DFT results

r²SCAN predicts that a neutral vacant O site in antifluorite sodium monoxide (48-atom simulation cell) has an avg. 1NN radial relaxation around the defect (+ outward, − inward) of 0.133 Å and a max. displacement of host atoms of 0.133 Å.
PBE+D3(BJ) gives SnSSe (Cm) a mean atomic volume of 24.1 Å³ per atom.
RPBE+D3 gives a two-dimensional structure of skippenite (Bi2Se2Te) (R-3m) (layer count 3) an electron affinity (EA) of 4.82 eV.
In experiments on ThGeO4 (I41/amd), the volume is 14.24 Å³/atom (diffraction). revTPSS gives thorium orthogermanate (I4_1/amd) a mean atomic volume of 14.5 Å³ per atom.
In experiments on SiO2 (P3221), the volume is 12.56 Å³/atom (diffraction). GGA-PBEsol gives silicon(IV) oxide (Pna2_1) a mean atomic volume of 15.2 Å³ per atom.
PW91 gives the (111) surface of Au3Cu (Pm-3m) (6.9 Å film) (remark: doubtful: it includes the strain energy of another functional's geometry) an E_surf of 0.72 J/m2.
GGA-PBEsol gives a (11-20)-oriented GaBN2 surface (R3m) (d_slab = 4.3 Å) an IP of 5.03 eV.
GGA-PBE predicts that the (100) surface of PdNiGe2 (Pmn21) (3.6 Å film) has a N(E) within ~0.4 eV of EF of 0.635 states/eV per atom.